Computed values

NaMgSb (F4̄3m, no. 216); r2SCAN; mean atomic volume: 27.7 Å^3/atom; vs experiment: NaMgSb (P4/nmm): volume 27.57 Å³/atom (diffraction)
YOs₄B₄ (P4₂/nmc, no. 137); PBE; ρ: 13.73 g/cc; E_compound − E_competing phases: 106 meV atom⁻¹; crystal binding energy relative to isolated atoms: 7.26 eV atom⁻¹; density of states at the Fermi level: 0.46 per eV per atom
YCrI (P3̄m1, no. 164); r2SCAN+rVV10; E_compound − E_competing phases: 88 meV atom⁻¹; density of states at the Fermi level: 0.24 per eV per atom
BaYCuS3 (Cmcm), gap: HSE06, wavelength: 589, thickness: 500; r2SCAN; calculated Kane energy parameter of the lowest vertical band-to-band transition: 0.01 eV
Ti₅Mo₅Ge₂B₄ (Cm, no. 8); r2SCAN; calculated band gap Eg: 0.00 eV
Hg₄SF₂ (C2, no. 5); r2SCAN+D4; calculated band gap Eg: 1.29 eV
SrThZn4Ge4 (P4/mmm); r2SCAN+rVV10; magnetic moment: 0.00 μ_B/atom
Eu₂AsI (R3̄m, no. 166); r2SCAN+rVV10; maximum local magnetic moment: 6.83 μB; saturation magnetic polarisation Js: 1.26 T; magnitude of the spin polarization at the Fermi level: 100 %; energy change from FM to the most stable non-FM ordering: 5 meV per magnetic atom